zircon-type lutetium vanadate by PBE+D3 → calculated energy gap 2.91 eV; vs experiment: band gap = 3.79 eV (normal-incidence reflectance maximum)
monoclinic digallium trisulfide (No. 9) by LDA (remark: the highest of several in any direction) → long-wavelength LO phonon frequency ωLO 424 cm^-1; vs experiment: Ga2S3 (γ, F-43m): zone-centre LO phonon = 10.8 THz (298 K, infrared reflectivity)
orthoferrite YbFO by revPBE+D3 → cell volume per atom 10.6 Å³/atom; vs experiment: volume = 11.01 Å³/atom (diffraction)
FeGa3 (P42/mnm) by revPBE+D3 → cell volume per atom 15.4 Å³/atom; vs experiment: volume = 16.07 Å³/atom (diffraction)
LaAl (No. 63) by GGA-PBEsol → ΔHf -0.41 eV per atom
thiospinel zinc thiochromite by SCAN → ΔHf -1.09 eV per atom
orthorhombic beryllium silicon nitride (No. 33) by SCAN → elastic stiffness coefficient c33 545 GPa, elastic stiffness coefficient c44 169 GPa, elastic stiffness coefficient c66 198 GPa
BiCdO₂Cl (No. 11) by vdW-DF-cx → lattice parameter a 6.036 Å, lattice parameter b 4.175 Å, lattice parameter c 7.547 Å, ∠(a, c) 100.83 °; vs experiment: a = 7.588, b = 4.14, c = 6.059 Å (293 K, powder X-ray diffraction, on the paper's own axes)
CdCl2-type manganese dichloride by optB86b-vdW (remark: in its own antiferromagnetic order) → net spin moment 0.00 μB per atom
AlB2-type ScB2 (P6/mmm) by vdW-DF-cx → elastic stiffness coefficient c33 380 GPa, elastic stiffness coefficient c44 191 GPa, elastic stiffness coefficient c66 227 GPa
rock-salt vanadium(III) nitride by PBE+D3 → ΔHf -1.08 eV per atom; vs experiment: formation enthalpy = -217.3 kJ/mol (B1)
perovskite barium zirconium trisulfide by RPBE → calculated direct band gap 1.14 eV; vs experiment: band gap = 1.73 eV (perovskite, direct, UV-Vis and photoluminescence)
KPb₂Cl₅ (potassium lead chloride) (No. 14), using the r2SCAN-rVV10 relaxed structure by HISS (remark: it relaxed far from the starting structure) → calculated energy gap 5.00 eV; vs experiment: band gap = 4.79 eV (monoclinic)
KYbW₂O₈ (potassium ytterbium double tungstate) (No. 15) by BEEF-vdW → net spin moment 0.08 μB per atom
cobalt triphosphide skutterudite, based on the r2SCAN crystal structure by LAK → calculated direct band gap 0.36 eV
cadmoselite (cadmium(II) selenide) by HSE06+D3 → high-frequency relative permittivity 5.94; vs experiment: electronic permittivity = 6
CsAg₅Te₃ (No. 136) by HSE06+D3 → lattice parameter a 14.363 Å, lattice parameter c 4.480 Å; vs experiment: a = 14.672, c = 4.601 Å (diffraction)
lawrencite (iron dichloride) by r2SCAN+D4 → lattice parameter a 3.554 Å, lattice parameter c 17.604 Å; vs experiment: a = 3.593, c = 17.58 Å (lawrencite, rhombohedral)
CsCl-type CsBr (Pm-3m) by HSEsol → modulus of elasticity in shear (isotropic) 9.70 GPa, E_iso 24.2 GPa, isotropic Poisson ratio ν 0.249, elastic stiffness coefficient c11 31.9 GPa, elastic stiffness coefficient c12 8.2 GPa, elastic stiffness coefficient c13 8.2 GPa; vs experiment: shear modulus = 8.85 GPa (CsCl structure, polycrystal, 298 K, Voigt-Reuss-Hill average of single-crystal constants, from single-crystal elastic constants), Young's modulus = 23 GPa (cubic, 293 K, polycrystal average from single-crystal data), Poisson's ratio = 0.26 (cubic, 293 K, polycrystal average from single-crystal data), C11 = 30.91 GPa (single crystal, 300 K, adiabatic, ultrasonic), C12 = 8.07 GPa (CsCl type, single crystal, 298 K, adiabatic)
sylvanite AgAuTe₄ by vdW-DF3-opt2 → elastic stiffness coefficient c33 94.7 GPa, elastic stiffness coefficient c44 17.6 GPa, elastic stiffness coefficient c66 34.4 GPa
LaOs₄Sb₁₂ (No. 204) by r2SCAN0 → ΘD 304 K; vs experiment: Debye temperature = 270 K (single crystal, calorimetric, relaxation calorimetry)
lacunar spinel GaV₄S₈ (No. 216) by r2SCAN+D4 → net spin moment 0.38 μB per atom; vs experiment: saturation moment per atom = 0.062 μB
delafossite palladium cobalt oxide, lattice parameters and atomic positions from r2SCAN+U by RPA (remark: Reuss's bound; only a stand-in for this quantity) → bulk modulus B0 207 GPa; vs experiment: bulk modulus = 224 GPa (delafossite, 3rd-order Birch-Murnaghan fit, high-pressure XRD)
USi2 (I41/amd) by r²SCAN → lattice parameter a 3.949 Å, lattice parameter c 14.396 Å; vs experiment: a = 3.922, c = 14.154 Å